{"compound": "tetragonal AuPt2", "space_group": "No. 139", "method": "MACE-MPA-0 (machine-learned potential)", "cell volume per atom [Å³ per atom]": 16.5}
{"compound": "hexagonal In3Pd2Ca3Ge", "space_group": "No. 189", "method": "DFT-r2SCAN", "cell volume per atom [Å³ per atom]": 23.1}
{"compound": "monoclinic Y6As5Bi", "space_group": "No. 12", "method": "MACE-MPA-0 (machine-learned potential)", "cell volume per atom [Å³ per atom]": 26.0}
{"compound": "tetragonal AlGaAgNaO4", "space_group": "No. 82", "method": "DFT-PBEsol", "cell volume per atom [Å³ per atom]": 12.8}
{"compound": "monoclinic calcium magnesium tungstate", "space_group": "No. 14", "measured": "volume = 11.60 Å³/atom (293 K, diffraction)", "method": "CHGNet 0.3.0 (machine-learned potential)", "cell volume per atom [Å³ per atom]": 12.1}
{"compound": "PtCo3Ge4", "space_group": "Pm", "method": "DFT-PBEsol", "cell volume per atom [Å³ per atom]": 13.6}
{"compound": "Mn4VPtC2", "space_group": "Immm", "method": "DFT-HSE06", "cell volume per atom [Å³ per atom]": 9.9}
{"compound": "CrCo5", "space_group": "P1", "method": "PET-OMat-S (machine-learned potential)", "cell volume per atom [Å³ per atom]": 10.8}
{"compound": "WMoVSe6", "space_group": "Cm", "method": "r2SCAN+D3(BJ)", "cell volume per atom [Å³ per atom]": 20.4}
{"compound": "monoclinic Ti4CO5", "space_group": "No. 12", "method": "DFT-r2SCAN", "cell volume per atom [Å³ per atom]": 10.9}
{"compound": "Bi2Te3", "space_group": "Pnma", "measured": "Bi2Te3 (R-3m): volume = 33.95 Å³/atom (diffraction)", "method": "HSE06+D3", "cell volume per atom [Å³ per atom]": 34.8}
{"compound": "orthorhombic ZrSeS", "space_group": "No. 74", "method": "DFT (LDA)", "cell volume per atom [Å³ per atom]": 23.3}
{"compound": "cubic GaRh3", "space_group": "No. 221", "method": "DFT-r2SCAN", "cell volume per atom [Å³ per atom]": 13.8}
{"compound": "Zr4I8Br3Cl", "space_group": "Cm", "method": "rev-vdW-DF2", "cell volume per atom [Å³ per atom]": 35.4}
{"compound": "tetragonal Au3V", "space_group": "No. 129", "method": "DFT-PBEsol", "cell volume per atom [Å³ per atom]": 16.1}
{"compound": "AgBO2", "space_group": "I-42d", "method": "DFT-r2SCAN", "cell volume per atom [Å³ per atom]": 9.2}
{"compound": "tetragonal Cu5ZrHf2", "space_group": "No. 139", "method": "DFT-PBEsol", "cell volume per atom [Å³ per atom]": 15.1}
{"compound": "monoclinic diindium pentatelluride", "space_group": "No. 12", "measured": "In2Te5 (C2/c): volume = 35.19 Å³/atom (diffraction)", "method": "r2SCAN+D3(BJ)", "cell volume per atom [Å³ per atom]": 34.8}
{"compound": "orthorhombic dimolybdenum carbide", "space_group": "No. 58", "method": "DFT-PBEsol", "cell volume per atom [Å³ per atom]": 12.2}
{"compound": "AgCo3CuAl3", "space_group": "P4mm", "method": "DFT-r2SCAN", "cell volume per atom [Å³ per atom]": 13.1}
{"compound": "trigonal PbSr5Te6", "space_group": "No. 162", "method": "DFT-r2SCAN", "cell volume per atom [Å³ per atom]": 37.8}
{"compound": "trigonal OsRuSrO6", "space_group": "No. 149", "method": "SevenNet-l3i5 (machine-learned potential)", "cell volume per atom [Å³ per atom]": 14.2}
{"compound": "rhombohedral BiHg3AgO6", "space_group": "No. 167", "method": "DFT-PBEsol", "cell volume per atom [Å³ per atom]": 15.9}
{"compound": "orthorhombic AlGaRh2Ta2", "space_group": "No. 38", "method": "BEEF-vdW", "cell volume per atom [Å³ per atom]": 15.5}